First-principles data

hexagonal NbRh₂ (space group P6₃/mmc) by r2SCAN → calculated band gap Eg 0.0 eV
monoclinic Rb₂H₂Se (space group C2/c) by DD-RSH-CAM → calculated band gap Eg 5.3 eV
hexagonal KLiSe (space group P6̄m2) by TASK → calculated band gap Eg 4.6 eV
Sn2OFBr (space group Cmme), +3.6% shear strain between [010] and [001] by DSH → calculated band gap Eg 3.0 eV
tetragonal TaAu₃ (space group I4/mmm) by HSE06 → calculated band gap Eg 0.0 eV
monoclinic In₂ZnGeN₄ (space group Pm), at the lattice parameters of In₂ZnSnN₄ by revTPSS → calculated band gap Eg 0.0 eV
monoclinic SrGa₄O₇ (space group C2/c), +0.8% axial strain in the [001] direction by HSE06 → calculated band gap Eg 4.4 eV
marcasite FeTe2 (space group Pnnm), at 4.5 GPa by PBEsol (remark: doubtful: two programs disagree under PBEsol) → calculated band gap Eg 0.0 eV [measured: FeTe2 (Pnnm) at ambient pressure: band gap = 0.35 eV (electrical transport)]
TeO3 (space group R-3c) by TASK → calculated band gap Eg 2.3 eV [measured: band gap = 3.25 eV (VF3-type rhombohedral (phase I, beta-TeO3), powder)]
trigonal ordered In₀.₅Ga₀.₅Te (space group P3m1), +1.2% (0001) biaxial strain by HSE06+D3(BJ) → calculated band gap Eg 0.6 eV
YAl2B2N5 (space group Imm2) by HSE06 → calculated band gap Eg 2.1 eV
3R-CuAlO₂, +1.5% biaxial strain in (101̄0), no Poisson relaxation by r2SCAN → calculated band gap Eg 2.0 eV